First-principles data

## PtFeCo3Ni3 [P4mm]
MACE-MPA-0 (machine-learned potential) results
elastic stiffness coefficient c44: 130.8 GPa
VRH Poisson's ratio: 0.291
isotropic aggregate VP: 5.584 km/s
transverse wave speed cT in a polycrystalline solid: 3.030 km/s
Debye characteristic temperature from elastic data: 442.3 K

## B4 magnesium oxide
PET-OMat-S (machine-learned potential) results
elastic stiffness coefficient c44: 57.90 GPa
VRH Poisson's ratio: 0.315
isotropic aggregate VP: 7.944 km/s
transverse wave speed cT in a polycrystalline solid: 4.126 km/s
Debye characteristic temperature from elastic data: 597.0 K
measured: MgO (Fm-3m): longitudinal speed of sound = 9.65 km/s (295 K, Voigt-Reuss-Hill average of measured elastic constants); MgO (periclase, Fm-3m): Debye temperature = 942 K (298 K, from elastic constants, from room-temperature elastic data); MgO (phase not stated): Poisson's ratio = 0.18 (zero pressure); MgO (rock salt, Fm-3m): transverse speed of sound = 6.05 km/s (polycrystal)

## Sb2Se2Te [R-3m, no. 166]
DFT-LDA results
elastic stiffness coefficient c44: 41.49 GPa

## rocksalt lanthanum monosulfide [Fm-3m, no. 225]
DFT-LDA results
elastic stiffness coefficient c44: 22.84 GPa
VRH Poisson's ratio: 0.299
isotropic aggregate VP: 5.134 km/s
transverse wave speed cT in a polycrystalline solid: 2.749 km/s
Debye characteristic temperature from elastic data: 316.9 K
measured: Debye temperature = 276 K (NaCl type, calorimetric, from specific heat at helium temperatures)

## MoRhNi2 [P3m1]
SevenNet-0 (machine-learned potential) results
elastic stiffness coefficient c44: 46.03 GPa
VRH Poisson's ratio: 0.409
isotropic aggregate VP: 5.787 km/s
transverse wave speed cT in a polycrystalline solid: 2.269 km/s
Debye characteristic temperature from elastic data: 324.1 K

## indium arsenide [P63mc, no. 186], using the InP cell parameters
MACE-MPA-0+D3(BJ) (machine-learned potential) results
elastic stiffness coefficient c44: 15.83 GPa
VRH Poisson's ratio: 0.406
isotropic aggregate VP: 4.267 km/s
transverse wave speed cT in a polycrystalline solid: 1.696 km/s
Debye characteristic temperature from elastic data: 193.4 K
measured: unstrained InAs (F-43m): Poisson's ratio = 0.28 (polycrystal), longitudinal speed of sound = 4.28 km/s, transverse speed of sound = 2.35 km/s; unstrained InAs (sphalerite, F-43m): Debye temperature = 249 K (0 K)

## ordered Nb0.5Ta0.5C [P4/mmm, no. 123]
MACE-MPA-0 (machine-learned potential) results
elastic stiffness coefficient c44: 165.3 GPa
VRH Poisson's ratio: 0.268
isotropic aggregate VP: 7.577 km/s
transverse wave speed cT in a polycrystalline solid: 4.268 km/s
Debye characteristic temperature from elastic data: 629.7 K

## ordered Si0.5Ge0.5 [P-3m1, no. 164]
DFT (PBEsol) results
elastic stiffness coefficient c44: 43.03 GPa

## CuFeMoZn [P4mm, no. 99]
PET-OMat-S (machine-learned potential) results
elastic stiffness coefficient c44: 104.3 GPa
VRH Poisson's ratio: 0.334
isotropic aggregate VP: 5.171 km/s
transverse wave speed cT in a polycrystalline solid: 2.584 km/s
Debye characteristic temperature from elastic data: 363.9 K

## Au2CdGeRu2 [P-6m2, no. 187]
MACE-MPA-0 (machine-learned potential) results
elastic stiffness coefficient c44: 15.97 GPa
VRH Poisson's ratio: 0.403
isotropic aggregate VP: 3.888 km/s
transverse wave speed cT in a polycrystalline solid: 1.569 km/s
Debye characteristic temperature from elastic data: 208.3 K

## Ce2ZrS6 [P-3m1]
DFT (PBEsol) results
elastic stiffness coefficient c44: 33.46 GPa
VRH Poisson's ratio: 0.374
isotropic aggregate VP: 5.044 km/s
transverse wave speed cT in a polycrystalline solid: 2.259 km/s
Debye characteristic temperature from elastic data: 272.9 K

## CuNi2Sb [Fm-3m, no. 225]
DFT (PBE) results
elastic stiffness coefficient c44: 76.33 GPa
VRH Poisson's ratio: 0.417

## lanthanum nitride [Fm-3m, no. 225], using the HoN cell parameters
DFT (PBEsol) results
elastic stiffness coefficient c44: 34.18 GPa
VRH Poisson's ratio: 0.389
isotropic aggregate VP: 6.468 km/s
transverse wave speed cT in a polycrystalline solid: 2.757 km/s
Debye characteristic temperature from elastic data: 385.4 K
measured: unstrained LaN (B1, Fm-3m): Debye temperature = 300 K (calorimetric, computed per mole of metal atoms, not per mole of all atoms, low-temperature specific heat)

## ordered Sn0.25Si0.75 [P3m1, no. 156]
DFT (r2SCAN) results
elastic stiffness coefficient c44: 41.21 GPa
VRH Poisson's ratio: 0.224
Vickers hardness predicted by an empirical model: 7.829 GPa
isotropic aggregate VP: 6.369 km/s
transverse wave speed cT in a polycrystalline solid: 3.799 km/s
Debye characteristic temperature from elastic data: 437.4 K

## HfO4V [I41md, no. 109]
MACE-MPA-0 (machine-learned potential) results
elastic stiffness coefficient c44: 86.99 GPa
VRH Poisson's ratio: 0.305
isotropic aggregate VP: 6.722 km/s
transverse wave speed cT in a polycrystalline solid: 3.558 km/s
Debye characteristic temperature from elastic data: 522.9 K

## GeNbSi9W4 [I4mm, no. 107]
MACE-MPA-0 (machine-learned potential) results
elastic stiffness coefficient c44: 163.7 GPa

## Ga3P2As [P3m1]
GFN1-xTB (tight binding) results
elastic stiffness coefficient c44: 31.87 GPa
VRH Poisson's ratio: 0.270
Vickers hardness predicted by an empirical model: 5.338 GPa
isotropic aggregate VP: 5.185 km/s
transverse wave speed cT in a polycrystalline solid: 2.912 km/s
Debye characteristic temperature from elastic data: 339.4 K

## AgCo2Cu [R3m, no. 160]
SevenNet-0 (machine-learned potential) results
elastic stiffness coefficient c44: 22.23 GPa
VRH Poisson's ratio: 0.369
isotropic aggregate VP: 4.229 km/s
transverse wave speed cT in a polycrystalline solid: 1.929 km/s
Debye characteristic temperature from elastic data: 275.6 K

## ordered ZnS0.75Se0.25 [P3m1, no. 156]
Stillinger-Weber (force field) results
elastic stiffness coefficient c44: 26.62 GPa
VRH Poisson's ratio: 0.348
isotropic aggregate VP: 5.262 km/s
transverse wave speed cT in a polycrystalline solid: 2.543 km/s
Debye characteristic temperature from elastic data: 310.5 K

## wurtzite mercury sulfide, using the CdS cell parameters
DFT (PBEsol) results
remark: doubtful
elastic stiffness coefficient c44: 10.26 GPa
VRH Poisson's ratio: 0.427
isotropic aggregate VP: 3.340 km/s
transverse wave speed cT in a polycrystalline solid: 1.194 km/s
Debye characteristic temperature from elastic data: 138.0 K
measured: unstrained HgS (cinnabar, P3121): longitudinal speed of sound = 2.4 km/s, transverse speed of sound = 1.27 km/s; unstrained HgS (phase not stated): Debye temperature = 152 K (calorimetric, extrapolated to 0 K)

## As2In4PSb [I-42m, no. 121]
DFT (PBEsol) results
elastic stiffness coefficient c44: 34.60 GPa
VRH Poisson's ratio: 0.294
Vickers hardness predicted by an empirical model: 3.907 GPa
isotropic aggregate VP: 4.033 km/s
transverse wave speed cT in a polycrystalline solid: 2.176 km/s
Debye characteristic temperature from elastic data: 235.6 K

## C2HfNb [P4/mmm, no. 123]
PET-OMAD-S (machine-learned potential) results
elastic stiffness coefficient c44: 123.4 GPa

## wurtzite GaAs [P63mc]
PET-MAD-S 1.6+D3(BJ) (machine-learned potential) results
elastic stiffness coefficient c44: 33.24 GPa
VRH Poisson's ratio: 0.243
Vickers hardness predicted by an empirical model: 6.181 GPa
isotropic aggregate VP: 4.751 km/s
transverse wave speed cT in a polycrystalline solid: 2.767 km/s
Debye characteristic temperature from elastic data: 323.9 K
measured: GaAs (F-43m): Poisson's ratio = 0.24, longitudinal speed of sound = 5.24 km/s, transverse speed of sound = 3.35 km/s (single crystal, 300 K, piezoelectrically active shear mode), Debye temperature = 360 K (300 K); GaAs (phase not stated): Knoop hardness = 750 kgf/mm² (single crystal, 25 g indentation load)

## B2 AgZn
DFT (PBE) results
elastic stiffness coefficient c44: 54.31 GPa
VRH Poisson's ratio: 0.393
measured: C44 = 54.8 GPa (ultrasonic pulse-echo data of Matsuo 1980)